Simulation summary

Calculations on a (112)-oriented Mn3Ga2Al2 surface (space group #12) with r2SCAN (remark: on (112), nearest to Al) yield a r2SCAN H2O* dissociation barrier of 0.80 eV, a r2SCAN H2O(g) dissociative chemisorption barrier of 0.42 eV and a r2SCAN TS energy for H2O dissociation relative to the gas-phase molecule and clean surface of 0.42 eV.

Calculations on MgP2O6 (space group #15) with r2SCAN yield a STH level depth of 2.53 eV and an EST (hole) of 0.968 eV.

Calculations on a (11-20)-oriented Zn3ScGaO6 surface (space group #160) with the study of adsorption in HSE06+D4 (starting from r2SCAN's structures) yield an energy of adsorption of H2O from the D4-corrected HSE06 hybrid functional of -1.52 eV.

With the study of a defect in HSE06 (with r2SCAN's lattice and size correction), we obtain for Pd on Al's site in wurtzite AlN (space group P63mc) an EC − ED (HSE06) of 4.46 eV, a HSE06 defect acceptor level above the VBM of 2.52 eV and a deepest defect level from the nearest band edge (HSE06) of 2.52 eV.

With PBEsol, we obtain for Si2Se (space group #63) a largest {hkl} Wulff area fraction of 91 % and an elongation of the Wulff shape of 1.22.

Calculations on the cadmium interstitial in MgSi23 (space group #223) with r2SCAN yield a binding energy of a single interstitial Cd atom of -0.27 eV, a partial atomic volume of a single added Cd atom of 0.0 Å³ and a difference in total cell magnetic moment (with minus without one interstitial Cd atom) of 0.00 Bohr magnetons.

With r2SCAN, we obtain for Ho3TaO7 (space group #20) a shear modulus of 91 GPa and a Young modulus of 229 GPa.

With HSE06, we obtain for minium (Pb3O4) a calculated direct band gap of 2.16 eV.

Calculations on a (1-10)-oriented Bi17In6SbO36 surface (space group #1) with r2SCAN yield a surface energy per unit area of 0.37 J m⁻².

With r2SCAN, we obtain for the (110) surface of epsilon-Ti2N (space group P42/mnm) a DFT-r2SCAN adsorption energy of atomic fluorine of -3.52 eV.

Calculations on LiMgAlSe3 (space group Cm) with r2SCAN yield a shallow-donor binding energy in the hydrogenic effective-mass approximation of 91.3 meV, an effective donor Bohr radius aD of 11.4 angstrom and an ε_static (point-charge screening) of 6.9.

With r2SCANh, we obtain for Sr16Rh8Ta7PO48 (space group I4/m) a magnetic moment of 0.00 μ_B/atom.

Calculations on PdSn2 (space group #58) with r2SCAN yield a volume per atom of 22.7 Å³/atom. In the lab, PdSn2 (I41/acd) shows a volume of 21.37 Å³/atom (diffraction).

Calculations on a (100)-oriented CoSbSe surface (space group #10) with r2SCAN yield a surface energy per unit area of 0.57 J m⁻².

With r2SCAN, we obtain for AgTe3 (space group #229) a magnetic moment of 0.00 μ_B/atom.

Calculations on LuIn (space group Pm-3m) with r2SCAN+rVV10 yield an elongation of the Wulff shape of 1, a particle flatness (Wulff model) of 1, a weighted surface energy of the Wulff shape of 1.145 J m⁻², a formation energy at a particle size of 5 nm of -0.274 eV/atom and a particle sphericity from the Wulff construction of 0.95.

Calculations on the (110) surface of Rb2Mo3O10 (space group C2/c) with r2SCAN yield a surface energy per unit area of 0.17 J m⁻².

Calculations on the (001) surface of Ruddlesden-Popper Ba2ZrO4 (space group I4/mmm) with DD-RSH-CAM, as a correction to r2SCAN+rVV10 yield an ionisation energy (DD-RSH-CAM) of 5.34 eV and an E_vac − E_CBM (DD-RSH-CAM) of -0.59 eV.

Calculations on a (110)-oriented Ca3ZnO surface (space group #221) with r2SCAN yield a surface energy per unit area of 0.73 J m⁻².

With r2SCAN, we obtain for a (101)-oriented Cu2Ga2TeS3 surface (space group #5) a surface energy per unit area of 0.48 J m⁻².

With r2SCAN, we obtain for Sc3UN4 (space group #65) a weighted surface energy of the Wulff shape of 1.263 J m⁻², a particle flatness (Wulff model) of 1.01, an elongation of the Wulff shape of 1.06 and a formation energy at a particle size of 5 nm of -1.824 eV/atom.

Calculations on a (110)-oriented Zr2Ge surface (space group #140) with LDA yield a surface energy per unit area of 2.38 J m⁻².

Calculations on germanium on the sulfur site in PdGeS3 (space group #12) with r2SCAN+rVV10, against HSE06's band edges yield an acceptor transition level relative to the valence band maximum of 1.95 eV and a deepest defect transition level, from the nearer of the VBM and CBM of 0.28 eV.

With HSE06, we obtain for Sr4LaO(BO3)3 (space group Cm) a calculated band gap of 5.78 eV.